Computed values

We ran DFT-LDA on a boron atom occupying an aluminum lattice site (site 4 of 5) in InAl5N6 (No. 8) (1-in-10 replacement) and found that its substitution energy is 2.87 eV. When a sheet of orthorhombic PdS2 (4-layer slab) is calculated with r2SCAN meta-GGA, the ionization potential is 5.13 eV. Measurements on Mo3TlTe3 (P63/m) find a volume of 25.20 Å³/atom (diffraction). When Mo3TlTe3 (No. 176) is calculated with SevenNet-l3i5 (machine-learned potential), the volume is 27.2 Å³ per atom. When the (11-20) surface plane of CdZnSSe (No. 160) (6.0 Å thick layer) is calculated with HSE06@PBE, the electron affinity is 3.64 eV. We ran non-SCC DFTB+LJ (tight binding) on a sheet of BN (No. 42) (2-layer slab) and found that its hole mass (harmonic mean over directions) is 0.651 m_e. We ran PW91 on the (100) surface plane of CuAs2 (No. 58) (7.1 Å thick layer) (remark: doubtful: it includes the strain energy of another functional's geometry) and found that its surface energy is 0.70 J/m². We ran r2SCAN meta-GGA on a neutral sulfur-on-lead antisite (site 3 of 3) in SnPb5S4Se2 (No. 10) (24-atom host supercell, chemical potentials taken from the elemental phases) and found that its defect formation energy is 3.05 eV. We ran DFT (PBEsol) on the (001) surface plane of tetragonal LaNbO4 (14.7 Å thick layer) and found that its surface energy is 0.79 J/m². We ran HSE06 hybrid DFT on a sheet of WO2 and found that its ionization potential is 7.00 eV. We ran r2SCAN meta-GGA on a neutral tin-on-sulfur antisite (site 3 of 3) in a sheet of TaSn2S5Se (36-atom host supercell, chemical potentials taken from the elemental phases) (remark: doubtful: it includes the strain energy of another functional's geometry) and found that its defect formation energy is 1.94 eV. We ran DFT (PBE) on the (11-20) surface of Hg2AsI (R3m) (8.9 Å film) and found that its ionization potential is 5.09 eV. When a sheet of Mo2S3Se (No. 11) (1 monolayer) is calculated with HSE06@PBE (remark: doubtful), the ionization potential is 5.66 eV. When the (100) surface plane of t-HfO2 (14.1 Å thick layer) is calculated with DFT-LDA, the mean distance to the nearest neighbour is 2.015 Å, the distance between the film's outermost nuclei is 12.92 Å and the shortest distance between two atoms is 1.981 Å. We ran r2SCAN+rVV10 on the (110) surface plane of PdNiSi2 (No. 25) (6.8 Å thick layer) and found that its density of states within about 0.2 eV of the Fermi level is 0.308 states/eV per atom. We ran r2SCAN meta-GGA on the (110) surface plane of MnFe (No. 221) (5.9 Å thick layer) (remark: doubtful) and found that its work function is 4.66 eV. We ran PET-MAD-S 1.6 (machine-learned potential) on the (11-20) surface plane of TiRh (No. 187) (8.6 Å thick layer) and found that its surface energy is 2.16 J/m². When the (001) surface plane of MgGeO3 (No. 12) (11.5 Å thick layer) is calculated with DFT (PBE), the ionization potential is 6.29 eV. When a (110) film of Co2Pd (~7 Å thick ({100} of the parent cubic lattice), outermost Pd replaced by Ir) is calculated with rVV10, the net moment is 1.36 μB per atom. We ran EAM (force field) on NiPtPdAu (Cm) and found that its volume is 14.4 Å³ per atom. We ran HSE06@PBE on the (111) surface plane of antifluorite Li2O (13.2 Å thick layer) and found that its calculated smallest direct gap is 4.323 eV. We ran DFT (PBEsol) on Zr substituting for Ti in TiMoSi2 (Pmn21) (25% Zr) and found that its density of states within about 0.4 eV of the Fermi level is 0.556 states/eV per atom. When CdHgZn2S4 (No. 6) is calculated with DFT (PBEsol), the hole mass (harmonic mean over directions) is 0.256 m_e, the shear modulus (Hill average) is 23.17 GPa and the Young's modulus (Hill average) is 62.34 GPa. When WSnS4 (No. 74) is calculated with r2SCAN meta-GGA, the lattice constant a is 6.772 Å, the lattice constant b is 7.609 Å, the lattice constant c is 10.66 Å, the density is 5.208 g/cm³, the mean distance to the nearest neighbour is 2.436 Å and the mean distance from Sn to its 6 nearest neighbours is 2.633 Å. When a sheet of HfSnS4 (C2/m) (1 layer) is calculated with DFT-LDA, the ionization potential is 6.69 eV.